Calculated properties

DFT (r2SCAN) run on Pb₂ZnO₂Cl₂ [C2/m] (remark: doubtful: it includes the strain energy of another functional's geometry) finished: enthalpy of formation = -1.49 eV/atom
DFT (LDA) run on ordered Ti₀.₈Zr₀.₂Te₂ [P3̄m1] (remark: doubtful: it includes the strain energy of another functional's geometry) finished: enthalpy of formation = -0.73 eV/atom
DFT (r2SCAN) run on CdCeCu₂ [P6₃/mmc] (remark: doubtful) finished: enthalpy of formation = -0.14 eV/atom
DFT-PBEsol run on niobium carbide (NbC) [P6̄m2] finished: enthalpy of formation = -0.21 eV/atom; vs measured: NbC (Fm-3m): formation enthalpy -138.9 kJ/mol (298 K)
DFT-PBEsol run on YPt4Ag [F-43m] finished: enthalpy of formation = -0.71 eV/atom
DFT-PBEsol run on IrNi₆AgAl₈ [Cmmm] finished: enthalpy of formation = -0.63 eV/atom
hybrid DFT (HSE06) run on TiAg [Imma] (remark: doubtful: it includes the strain energy of another functional's geometry) finished: enthalpy of formation = 0.16 eV/atom; vs measured: TiAg (P4/nmm): formation enthalpy -3.199 kJ/mol (powder, direct synthesis calorimetry)
DFT (LDA) run on ordered ReSe₁.₂₅Te₀.₇₅ [P3m1] (remark: doubtful: it includes the strain energy of another functional's geometry) finished: enthalpy of formation = 0.06 eV/atom